DFT results

Q: What does DFT (PBEsol) give for NdYGa4Sb2 [P4/mmm] (1 + 1 superlattice) (remark: doubtful: the cells may be in different spin or electronic states, so their differences needn't come from the stated change)?
A: The density is 7.352 g/cc, the mean nearest-neighbour distance is 3.098 Å, the lattice parameter a is 4.442 Å, the c lattice constant is 8.648 Å, the average distance between Nd and its 12 nearest neighbours is 3.115 Å and the average distance between Y and its 12 nearest neighbours is 3.112 Å.

Q: What does DFT (r2SCAN) give for Th2CuAgAsPO2 [Pmm2] (1 + 1 superlattice)?
A: The density is 9.400 g/cc, the mean nearest-neighbour distance is 2.466 Å, the lattice parameter a is 3.960 Å, the cell length b is 3.970 Å, the c lattice constant is 8.690 Å and the average distance between As and its 4 nearest neighbours is 2.649 Å.

Task: estimate the DFT (r2SCAN) result for trigonal AlAg [P-3m1, no. 164] ((2+2) SL).
Answer: density 6.767 g/cc, mean nearest-neighbour distance 2.749 Å, lattice parameter a 2.929 Å, c lattice constant 8.908 Å, average distance between Al and its 12 nearest neighbours 2.839 Å and average distance between Ag and its 12 nearest neighbours 2.887 Å

Task: estimate the DFT (r2SCAN) result for hexagonal TaN (tantalum(III) nitride) [P6₃/mmc, no. 194].
Answer: density 15.28 g/cc, mean nearest-neighbour distance 2.209 Å, lattice parameter a 2.948 Å, c lattice constant 5.630 Å and average distance between Ta and its 6 nearest neighbours 2.209 Å
As measured, it has a = 3.048, c = 4.918 Å (diffraction). As measured, TaN (hexagonal) has a density of 13.7 g/cm³ (298 K).

Task: estimate the DFT (r2SCAN) result for antiperovskite Ti₃TlN.
Answer: density 8.140 g/cc, mean nearest-neighbour distance 2.271 Å, lattice parameter a 4.195 Å and average distance between Tl and its 12 nearest neighbours 2.967 Å
Measurements on it find a = 4.191 Å (powder).

Task: estimate the DFT (r2SCAN) result for orthorhombic VNi₃ [Pmmn, no. 59].
Answer: density 8.657 g/cc, mean nearest-neighbour distance 2.460 Å, lattice parameter a 4.071 Å, cell length b 4.925 Å, c lattice constant 4.343 Å and average distance between V and its 12 nearest neighbours 2.491 Å

Task: estimate the DFT (r2SCAN) result for orthorhombic YSi₃ [Cmcm, no. 63].
Answer: density 3.774 g/cc, mean nearest-neighbour distance 2.492 Å, lattice parameter a 3.858 Å, cell length b 21.01 Å, c lattice constant 3.759 Å and average distance between Si and its 2 nearest neighbours 2.465 Å

Task: estimate the r²SCAN+rVV10 result for Sn2ZnCdTe4 [P3m1] (2 + 2 superlattice).
Answer: density 5.538 g/cc, mean nearest-neighbour distance 2.770 Å, lattice parameter a 4.330 Å, c lattice constant 34.19 Å, average distance between Zn and its 4 nearest neighbours 2.637 Å and average distance between Cd and its 4 nearest neighbours 2.765 Å

Q: What does hybrid DFT (HSE06) give for Ga2AlInPAs3 [Pm] (3 + 3 superlattice)?
A: The density is 4.731 g/cc, the mean nearest-neighbour distance is 2.445 Å, the lattice parameter a is 5.741 Å, the cell length b is 4.045 Å, the c lattice constant is 24.35 Å and the interaxial angle β in the conventional cell is 90.03 deg.

Task: estimate the DFT (r2SCAN) result for rhombohedral Ba₂La₄FeCo [R3m, no. 160] ((1+1) SL).
Answer: density 5.347 g/cc, mean nearest-neighbour distance 3.099 Å, lattice parameter a 4.157 Å, c lattice constant 58.82 Å, average distance between Co and its 6 nearest neighbours 2.785 Å and average distance between Fe and its 6 nearest neighbours 2.764 Å

Task: estimate the DFT (r2SCAN) result for orthorhombic V₂RuPt [Pmmm, no. 47] ((2+2) SL).
Answer: density 11.96 g/cc, mean nearest-neighbour distance 2.618 Å, lattice parameter a 2.744 Å, cell length b 3.681 Å, c lattice constant 10.94 Å and average distance between Pt and its 12 nearest neighbours 2.723 Å

Q: What does r²SCAN+rVV10 give for MnPtSe2S2 [P2/m] (4 + 4 superlattice)?
A: The density is 6.490 g/cc, the mean nearest-neighbour distance is 2.422 Å, the lattice parameter a is 6.116 Å, the cell length b is 3.559 Å, the c lattice constant is 22.20 Å and the interaxial angle β in the conventional cell is 90.59 deg.

Task: estimate the DFT (r2SCAN) result for Ta5Mn [Cmmm].
Answer: density 15.79 g/cc, mean nearest-neighbour distance 2.726 Å, lattice parameter a 4.617 Å, cell length b 13.59 Å, c lattice constant 3.216 Å and average distance between Ta and its 14 nearest neighbours 2.990 Å

Task: estimate the DFT (PBEsol) result for tetragonal Ag₂AlFeS₄ [I-4, no. 82].
Answer: density 4.343 g/cc, mean nearest-neighbour distance 2.312 Å, lattice parameter a 5.574 Å, c lattice constant 10.50 Å and average distance between Ag and its 4 nearest neighbours 2.491 Å

Q: What does DFT (r2SCAN) give for 2H-gallium(III) antimonide?
A: The density is 5.515 g/cc, the mean nearest-neighbour distance is 2.652 Å, the lattice parameter a is 4.321 Å, the c lattice constant is 7.130 Å and the average distance between Sb and its 4 nearest neighbours is 2.656 Å.
Experimentally, GaSb (zincblende, F-43m) has a density of 5610 kg/m³, or 5.61 g/cm³ (298 K).

Task: estimate the DFT (r2SCAN) result for tetragonal Ga₂BiAs [P-4m2, no. 115].
Answer: density 6.472 g/cc, mean nearest-neighbour distance 2.563 Å, lattice parameter a 4.245 Å, c lattice constant 6.029 Å and average distance between Ga and its 4 nearest neighbours 2.606 Å

Task: estimate the DFT (r2SCAN) result for monoclinic ordered Mo₀.₅W₀.₅Pt₂Pd₂ [P2₁/m, no. 11] ((2+2) SL).
Answer: density 16.39 g/cc, mean nearest-neighbour distance 2.717 Å, lattice parameter a 6.175 Å, cell length b 3.885 Å, c lattice constant 12.55 Å and interaxial angle β in the conventional cell 90.70 deg

Task: estimate the DFT (r2SCAN) result for MoWCr2Ni2 [Imm2] (1 + 1 superlattice).
Answer: density 11.20 g/cc, mean nearest-neighbour distance 2.444 Å, lattice parameter a 4.561 Å, cell length b 4.769 Å, c lattice constant 6.829 Å and average distance between W and its 16 nearest neighbours 2.798 Å

Q: What does DFT (r2SCAN) give for tetragonal YLuCr₂O₈ [I-4m2, no. 119] ((1+1) SL)?
A: The density is 5.278 g/cc, the mean nearest-neighbour distance is 1.801 Å, the lattice parameter a is 7.080 Å, the c lattice constant is 6.225 Å, the average distance between Y and its 8 nearest neighbours is 2.355 Å and the average distance between Lu and its 8 nearest neighbours is 2.332 Å.

Q: What does DFT (r2SCAN) give for orthorhombic Hf₃Al [Pmmn, no. 59]?
A: The density is 11.47 g/cc, the mean nearest-neighbour distance is 2.974 Å, the lattice parameter a is 4.985 Å, the cell length b is 5.957 Å, the c lattice constant is 5.485 Å and the average distance between Hf and its 12 nearest neighbours is 3.072 Å.

Task: estimate the DFT (r2SCAN) result for orthorhombic ordered LaAuAl₀.₅In₀.₅Ga₂ [Pmm2, no. 25] ((2+2) SL).
Answer: density 8.507 g/cc, mean nearest-neighbour distance 2.707 Å, lattice parameter a 4.376 Å, cell length b 4.387 Å, c lattice constant 22.21 Å and average distance between In and its 4 nearest neighbours 2.719 Å

Q: What does DFT (PBEsol) give for tetragonal LaTiGe [P4/nmm, no. 129]?
A: The density is 6.440 g/cc, the mean nearest-neighbour distance is 2.820 Å, the lattice parameter a is 4.118 Å, the c lattice constant is 7.887 Å and the average distance between La and its 13 nearest neighbours is 3.427 Å.
Experiment gives it a = 4.17, c = 8.09 Å (powder X-ray diffraction).

Task: estimate the hybrid DFT (HSE06) result for AlInGa2As4 [Pc] (2 + 2 superlattice).
Answer: density 4.991 g/cc, mean nearest-neighbour distance 2.471 Å, lattice parameter a 7.083 Å, cell length b 8.179 Å, c lattice constant 7.073 Å and interaxial angle β in the conventional cell 109.4 deg

Task: estimate the DFT (r2SCAN) result for trigonal ScTlCu₂O₄ [P-3m1, no. 164] ((1+1) SL).
Answer: density 6.542 g/cc, mean nearest-neighbour distance 1.918 Å, lattice parameter a 3.332 Å, c lattice constant 11.63 Å, average distance between Sc and its 6 nearest neighbours 2.157 Å and average distance between Tl and its 6 nearest neighbours 2.265 Å

Task: estimate the DFT (r2SCAN) result for Ru2BiSb [Pmc21] (1 + 1 superlattice).
Answer: density 11.32 g/cc, mean nearest-neighbour distance 2.656 Å, lattice parameter a 3.948 Å, cell length b 6.711 Å, c lattice constant 5.901 Å and average distance between Sb and its 6 nearest neighbours 2.719 Å

Q: What does DFT (r2SCAN) give for SrNiCuGe [P63mc]?
A: The density is 5.959 g/cc, the mean nearest-neighbour distance is 2.561 Å, the lattice parameter a is 4.146 Å, the c lattice constant is 10.57 Å and the average distance between Ge and its 6 nearest neighbours is 2.428 Å.

Task: estimate the DFT (r2SCAN) result for tetragonal TaNb₂WGa₂ [P4mm, no. 99] ((1+1) SL).
Answer: density 11.44 g/cc, mean nearest-neighbour distance 2.793 Å, lattice parameter a 3.392 Å, c lattice constant 8.701 Å, average distance between Ta and its 10 nearest neighbours 2.842 Å and average distance between W and its 10 nearest neighbours 2.798 Å

Task: estimate the hybrid DFT (HSE06) result for Ti2Fe2Ir2AlGa [P-4m2] (2 + 2 superlattice).
Answer: density 10.89 g/cc, mean nearest-neighbour distance 2.569 Å, lattice parameter a 4.203 Å, c lattice constant 11.89 Å, average distance between Ga and its 8 nearest neighbours 2.580 Å and average distance between Al and its 8 nearest neighbours 2.568 Å

Q: What does DFT (r2SCAN) give for monoclinic ordered Ba₀.₅Sr₀.₅CaAg [C2/m, no. 12] ((2+2) SL)?
A: The density is 4.041 g/cc, the mean nearest-neighbour distance is 3.213 Å, the lattice parameter a is 18.25 Å, the cell length b is 3.950 Å, the c lattice constant is 11.87 Å and the interaxial angle β in the conventional cell is 90.02 deg.

Q: What does DFT (r2SCAN) give for Ba2ZnHgO4 [P2/m] (1 + 1 superlattice)?
A: The density is 5.421 g/cc, the mean nearest-neighbour distance is 2.064 Å, the lattice parameter a is 6.726 Å, the cell length b is 4.120 Å, the c lattice constant is 7.139 Å and the interaxial angle β in the conventional cell is 110.6 deg.

Task: estimate the DFT (r2SCAN) result for tetragonal ordered Hf₀.₅Zr₀.₅Nb₂N [P4mm, no. 99] ((1+1) SL).
Answer: density 9.119 g/cc, mean nearest-neighbour distance 2.323 Å, lattice parameter a 3.297 Å, c lattice constant 11.21 Å, average distance between Hf and its 5 nearest neighbours 2.299 Å and average distance between Zr and its 5 nearest neighbours 2.310 Å

Q: What does DFT (PBEsol) give for monoclinic NbCrB₃ [C2/m, no. 12] ((2+2) SL)?
A: The density is 6.614 g/cc, the mean nearest-neighbour distance is 1.948 Å, the lattice parameter a is 18.80 Å, the cell length b is 3.153 Å, the c lattice constant is 6.009 Å and the interaxial angle β in the conventional cell is 90.50 deg.